Computed values

* monoclinic Ni2PdCuSn4 (P2/m, No. 10): DFT-r2SCAN volume 18 Å³ per atom
* hexagonal Mg2Ni, at p = 20 GPa: DFT-r2SCAN volume 14 Å³ per atom [measured: Mg2Ni (P6222) at ambient pressure: volume 17.25 Å³/atom (diffraction)]
* cubic EuPdCdZn (F-43m, No. 216): MACE-MPA-0 (machine-learned potential) volume 22 Å³ per atom
* orthorhombic Rb2Li3MnO4 (Ibam, No. 72): PBE+U volume 14 Å³ per atom
* hexagonal NbVN2 (P-6, No. 174), (0001)-plane biaxial strain: -1.5%: DFT-PBEsol volume 9 Å³ per atom
* tetragonal SrHg2As2 (I4/mmm, No. 139): DFT-PBEsol volume 24 Å³ per atom
* orthorhombic Sc2InAl2N5 (Immm, No. 71), at p = 1.5 GPa: DFT-PBEsol volume 10 Å³ per atom
* orthorhombic Sc2ZrAs2S2 (Pmmm, No. 47), (010)-plane biaxial strain: +1.5%: SevenNet-l3i5 (machine-learned potential) volume 22 Å³ per atom
* hexagonal Mn3Fe3Sn2 (P-6m2, No. 187), (0001)-plane biaxial strain: +1%: SevenNet-l3i5 (machine-learned potential) volume 14 Å³ per atom
* CrMoN2 (P-3m1), +1.5% uniaxial strain along [1-100]: PET-OMat-S (machine-learned potential) volume 9 Å³ per atom
* orthorhombic YAlZrO5 (Amm2, No. 38), at p = 6 GPa: DFT-PBEsol volume 13 Å³ per atom
* monoclinic YSc2GaN4 (Cm, No. 8), at p = 4 GPa: DFT-PBEsol volume 11 Å³ per atom
* rock-salt ScN (Fm-3m): DFT (LDA) volume 11 Å³ per atom [measured: volume 10.94 Å³/atom (diffraction)]
* 3R-ScAgO2: MACE-MPA-0 (machine-learned potential) volume 14 Å³ per atom
* trigonal ordered CuCl0.5Br0.5 (P3m1, No. 156): DFT-r2SCAN volume 21 Å³ per atom
* cubic V6FeNi (Pm-3, No. 200): optB88-vdW volume 13 Å³ per atom
* NaCl-type TlI: DFT-PBE volume 45 Å³ per atom [measured: TlI (Pm-3m): volume 36.99 Å³/atom (diffraction)]
* hexagonal Ni2Cu3Co3 (P-6m2, No. 187): DFT-PBE volume 12 Å³ per atom
* Hg3SO6 (P3121), -1.2% biaxial strain in the (0001) plane: rev-vdW-DF2 volume 15 Å³ per atom [measured: unstrained Hg3SO6 (P31): volume 14.37 Å³/atom (diffraction)]
* Sc3GaAl4O12 (R3): DFT-PBEsol volume 10 Å³ per atom
* orthorhombic ordered Hf0.25Ti0.75N (Cmmm, No. 65), (001)-plane biaxial strain: +2%: GFN1-xTB (tight binding) volume 10 Å³ per atom
* monoclinic In2O3 (C2/m, No. 12): DFT-r2SCAN volume 12 Å³ per atom [measured: In2O3 (R-3c): volume 12.61 Å³/atom (diffraction)]
* hexagonal Ge3Cr2As4 (P6_3/mmc, No. 194): DFT-PBE volume 19 Å³ per atom
* La3GdPt4Bi4 (P-43m), -0.75% uniaxial strain along [001]: DFT-PBE volume 28 Å³ per atom
* monoclinic CdHg5Te6 (Pm, No. 6): DFT-PBE volume 37 Å³ per atom
* monoclinic BiSbSe2Te (P2/m, No. 10): PET-MAD-S 1.6+D3(BJ) (machine-learned potential) volume 30 Å³ per atom
* gamma-Nb4N3 (I4/mmm, No. 139), (001)-plane biaxial strain: +2%: DFT-PBEsol volume 12 Å³ per atom
* rhombohedral ordered WSe0.25S1.75 (R3m, No. 160), (0001)-plane biaxial strain: +0.5%: GFN1-xTB (tight binding) volume 17 Å³ per atom
* monoclinic Sc5AlN6 (C2/m, No. 12): DFT-PBEsol volume 11 Å³ per atom
* Mn (Fmmm), at 10 GPa: PET-OMat-S (machine-learned potential) volume 10 Å³ per atom [measured: Mn (I-43m) at ambient pressure: volume 12.20 Å³/atom (diffraction)]
* Mg3ZnO4 (R-3m), -0.5% uniaxial strain along [11-20]: MACE-MPA-0 (machine-learned potential) volume 10 Å³ per atom
* orthorhombic Pb3HfNb2O9 (Cmmm, No. 65): WC volume 14 Å³ per atom